Simulation summary

ordered Sc0.5In0.25Al0.25N (R3m), +1.5% biaxial strain parallel to (0001), zero out-of-plane strain by PBE => theoretical minimum direct band gap 1.697 eV
Si6Ge3CSn2 (Cm), -2.25% biaxial strain parallel to (001), zero out-of-plane strain by r2SCAN => nearest-neighbor distance averaged over all atoms 2.254 Å, shortest Ge–neighbor distance in the first coordination shell 2.039 Å, d_max from Ge to its first coordination shell 2.384 Å
Cd2AsPTe6 (Cm), lattice parameters set to Cd2SbPTe6 values by LDA => DOS near EF (about ±0.2 eV) 0.346 states/eV per atom
AgCuNiSn (F-43m) by PET-OMat-S (machine-learned potential) (remark: without LO-TO splitting) => top zone-centre optical mode 171 cm⁻¹
B20 ruthenium monosilicide by HSE06@PBE (remark: doubtful: the step to a band edge, which was taken from another method's bands, may not hold here) => theoretical minimum direct band gap 0.419 eV; vs experimental value: band gap = 0.31 eV (activated resistivity)
ordered In0.5Al0.5P0.5As0.5 (R3m), (0001)-plane biaxial strain: -2% by PET-OMAD-S+D3(BJ) (machine-learned potential) => atomic volume 22.8 Å³ per atom
zirconium disulfide (P-3m1) by GW (G0W0@PBEsol) => theoretical band gap 1.45 eV; vs experimental value: band gap = 1.68 eV (C6, indirect)
ZrSSe (P2/m) by PBE+D3(BJ) => atomic volume 23.1 Å³ per atom
RuNiAl4 (R-3m) by MACE-MPA-0 (machine-learned potential) => elastic tensor component C44 37.84 GPa
CoNiCu (P3m1) by EAM (force field) => K0 154 GPa
lanthanum tantalate (P2/c), -1% [001] uniaxial strain by r2SCAN+rVV10 => me* 1.54 mₑ
dihafnium nitride (P4_2/mnm), +3.6% biaxial strain parallel to (001), zero out-of-plane strain by SevenNet-l3i5 (machine-learned potential) => strain energy per atom 46.83 meV/atom, average in-plane normal stress (+ tensile, − compressive) 12.45 GPa
NbSiC2 (P6_3mc), ε = -2.4% along [11-20], all other strain components zero by PBE => theoretical band gap 0.00 eV
ordered Ge1.5Si1.5N4 (P-6), (11-20)-plane biaxial strain: +1.6% by PET-OMat-S (machine-learned potential) => atomic volume 11.8 Å³ per atom
In2Ga2N3As (Pm), +1.5% uniaxial strain along [100] by PBE => cell parameter a 5.952 Å, b-axis length 3.561 Å, c-axis lattice parameter 6.281 Å, density ρ 6.063 g/cm^3, nearest-neighbor distance averaged over all atoms 2.086 Å, shortest N–neighbor distance in the first coordination shell 1.961 Å
Mo (Fm-3m) by PET-MAD-S 1.6 (machine-learned potential) => atomic volume 16.0 Å³ per atom; vs experimental value: Mo (Im-3m): volume = 15.59 Å³/atom (diffraction)
ThOs2 (Fd-3m) by PBEsol => VRH Poisson's ratio 0.432, longitudinal sound velocity vl (polycrystalline) 3.874 km s⁻¹, polycrystalline shear wave velocity 1.337 km s⁻¹, Debye temperature (elastic) 170.9 K
SnSi5 (P3m1), +1.2% biaxial strain in the (0001) plane by TPSS => strain energy per atom 3.617 meV/atom, average in-plane normal stress (+ tensile, − compressive) 2.153 GPa
beryllium (P6_3/mmc) by MACE-MPA-0 (machine-learned potential) => shear modulus (VRH average) 132.9 GPa, Young's modulus E in the Hill approximation 315.8 GPa, elastic tensor component C11 317.4 GPa, elastic tensor component C12 90.20 GPa, elastic tensor component C13 89.46 GPa, elastic tensor component C33 348.8 GPa; vs experimental value: shear modulus = 147 GPa, Young's modulus = 290 GPa (hcp, 298 K), C11 = 292.3 GPa (single crystal, 298 K, adiabatic), C12 = 26.7 GPa (hcp, single crystal, 298 K), C13 = 14 GPa (single crystal, 300 K), C33 = 336.4 GPa (hcp, single crystal)
scandium tantalate (Pc) by vdW-DF-C09 => me* 1.34 mₑ
TaWS2Se2 (C2/m) by MS2 (remark: doubtful: it includes the strain energy of another functional's geometry) => formation enthalpy -0.65 eV/atom
tetragonal hafnium oxide, +3% [100] uniaxial strain by r2SCAN => strain energy per atom 7.086 meV/atom, σ_uniaxial (tensile > 0) 6.776 GPa
Ta4Nb3C7 (R3m), (0001)-plane biaxial strain: +2% by PBEsol => DOS near EF (about ±0.4 eV) 0.337 states/eV per atom, strain energy per atom 16.59 meV/atom, average in-plane normal stress (+ tensile, − compressive) 11.78 GPa
Al3P2As (P3m1), lattice parameters set to Ga3P2As values by HSE06 => theoretical minimum direct band gap 3.289 eV
TaTi3Si4 (Pmmm) by PBEsol => density ρ 6.263 g/cm^3, nearest-neighbor distance averaged over all atoms 2.586 Å, cell parameter a 3.557 Å, b-axis length 4.311 Å, c-axis lattice parameter 7.554 Å, average distance from the Ta site to its 12 nearest neighbors 2.762 Å
spinel tin nitride by PBE => cell parameter a 9.142 Å, density ρ 7.167 g/cm^3, nearest-neighbor distance averaged over all atoms 2.147 Å, shortest N–neighbor distance in the first coordination shell 2.123 Å, d_max from N to its first coordination shell 2.206 Å; vs experimental value: a = 9.014 Å (powder X-ray diffraction), density = 7.42 g/cm³ (γ, spinel)
CsLiO (P6_3/mmc) by PBE => formation enthalpy -1.17 eV/atom
Na2TaNbO6 (R-3), -2% uniaxial strain along [0001] by PBE (remark: doubtful) => me* 0.49 mₑ
La2TiMnS6 (Fm-3m) by PBEsol => cell parameter a 9.191 Å, density ρ 4.902 g/cm^3, nearest-neighbor distance averaged over all atoms 2.466 Å
CdI2-type platinum diselenide by vdW-DF-cx => DOS near EF (about ±0.2 eV) 0.254 states/eV per atom
ordered In0.25Ga0.75P (Pm) by PBE => atomic volume 22.2 Å³ per atom
HfWN2 (P3m1) by r2SCAN (remark: doubtful) => formation enthalpy -0.71 eV/atom